With r2SCAN, we obtain for Ge, doped with 10^20.16 cm⁻³ Ga, grown at 900 °C a log10 of the p-type carrier density in 1/cm³ of 20.16 and an acceptor energy level of 0.00847 eV.
With DFT-r2SCAN, we obtain for NaCuNb₂O₆ (C2/m) a magnetization M of 0.00 μ_B/atom.
Calculations on Tl2Pb3Cl12 (P-3) with DFT-HSE06 yield a theoretical band-gap energy of 2.87 eV.
Calculations on AlSi₃₈BC₃₈N₂ (Pm) with DFT-r2SCAN yield an enthalpy of formation of -0.32 eV per atom.
Calculations on BaMgZnI₆ (Pc) with r2SCAN+rVV10 yield an enthalpy of formation of -1.26 eV per atom.
Calculations on the H–Si–Si(O)(O)–CH₃ surface dimer under −0.5% strain with DFT-PBE yield a strain and steric energy penalty of 0.90 eV per dimer and an ionisation potential of 3.98 eV.
With DFT-r2SCAN, we obtain for CaNi₂ (P6/mmm) a volume per atom of 17.7 Å³/atom.
With DFT-r2SCAN, we obtain for BaSrAl₆ (Amm2) a volume per atom of 25.1 Å³/atom.
Calculations on Nb₄ZnGe₃ (I4/mcm) with DFT-r2SCAN yield a D_calc of 8.40 g/cc, an E_coh of 5.25 eV per atom and a DOS at E_F of 0.374 per eV per atom.
Calculations on FeN (P6₃mc) with DFT-r2SCAN yield a max. atomic moment of 3.23 μ_B, a μ_0M_s of 0.00 T and an energy advantage of parallel spin alignment over the best alternative arrangement of -450 meV per magnetic atom.
With a learned potential, which relaxed it where DFT didn't, we obtain for Ir4Be3Ga2 (I4/mmm) a MLIP-relaxed volume of 12.01 Å³/atom, a MLIP formation energy of the MLIP-relaxed structure of -0.428 eV per atom and an energy above hull after MLIP-only relaxation of 135 meV per atom.
Calculations on SrCo₂Ge₂ (I4/mmm) with DFT-PBE yield a magnetization M of 0.00 μ_B/atom.
With DFT-PBE, we obtain for Pa₃Si (211) (Pm3̄m) a workfunction of 3.33 eV.
Calculations on CaUO₄ (R3̄m) with PET-OMat, on slabs that it relaxed and DFT didn't yield a weighted surface energy of the Wulff shape (slabs relaxed by MLIP only) of 0.56 J/m^2, an area fraction of the dominant facet family in the Wulff shape (slabs relaxed by MLIP only) of 99 %, a flatness of the Wulff construction from ML-relaxed slabs without DFT relaxation of 1, an elongation ratio of the Wulff construction (ML-potential-relaxed slabs, no DFT relaxation) of 1.81 and an equilibrium morphology sphericity from slabs optimized solely with a machine learning force field of 0.77.
Calculations on LiRaPt₂Al₂ (P3̄m1) with r2SCAN+rVV10 yield an enthalpy of formation of -0.83 eV per atom.
Calculations on KSb(PO₄)₂ (R3̄) with DFT-r2SCAN yield an enthalpy of formation of -2.17 eV per atom.
With DFT-r2SCAN, we obtain for SrHf₂Pd₂ (I4/mmm) an enthalpy of formation of -0.54 eV per atom.
With r2SCAN+rVV10, we obtain for Pb₂CrO₅ (111̄) (C2/m) (nonmagnetic calculation) a γ_surf of 0.47 J/m^2.
Calculations on La₂Pd₂Cd (211) (P4/mbm) with r2SCAN+rVV10 yield a γ_surf of 1.14 J/m^2.
Calculations on InSbO₄ (P2/c) with DFT-HSE06 yield a theoretical band-gap energy of 2.94 eV.
Calculations on KYTe2 (R-3m) with r2SCAN+rVV10 yield a magnetization M of 0.00 μ_B/atom.
With DFT-r2SCAN, we obtain for MgCuAl (Imma) an enthalpy of formation of -0.21 eV per atom.
With DFT-HSE06, we obtain for CaGaSiH (P3m1) a theoretical band-gap energy of 0.73 eV.
With DFT (LDA), we obtain for PbMo₆S₈ Chevrel phase (compare: mixture) a theoretical E_g (LDA) of 0.00 eV.
Calculations on NdNi₄In (F4̄3m) with DFT-r2SCAN (remark: 4f moments left out) yield a magnetization M of 0.00 μ_B/atom.
With DFT-r2SCAN, we obtain for pyrite-type NiAs2 (Pa-3) a D_calc of 7.29 g/cc, a decomposition energy ΔE_d (compound minus competing phases) of 18 meV per atom, an E_coh of 3.73 eV per atom and a DOS at E_F of 0.22 per eV per atom. In the lab, it shows a density of 7.24 g/cm³ (pyrite, 298 K).
With HSE06+D3, we obtain for HgGa2S4 (I-4) an enthalpy of formation of -0.69 eV per atom.
Calculations on Sc₂O₂Se (P3̄m1) with DFT-PBEsol yield a magnetization M of 0.00 μ_B/atom.
Calculations on CsPt3Tl5 (P6/mmm) with DFT-r2SCAN yield a theoretical band-gap energy of 0.00 eV.
Calculations on BiBO₃ (P2₁/c) with DFT-r2SCAN yield a volume per atom of 12.7 Å³/atom. Experimentally, it has a volume of 13.07 Å³/atom (diffraction).
Calculations on β-BaCu₄S₃ with DFT-r2SCAN yield a D_calc of 5.64 g/cc, a decomposition energy ΔE_d (compound minus competing phases) of 9 meV per atom and an E_coh of 4.09 eV per atom.
Calculations on RhPdIn2 (Fm-3m) with DFT-r2SCAN yield a volume per atom of 16.9 Å³/atom.